Simulation summary

PBE predicts that Ni8GeSi7 (Pm) has a volume of 12.4 Å3/atom.
When TiC (Fm-3m) is measured, the volume is 10.13 Å³/atom (diffraction). PBEsol gives rocksalt TiC (Fm-3m) a volume of 9.9 Å3/atom.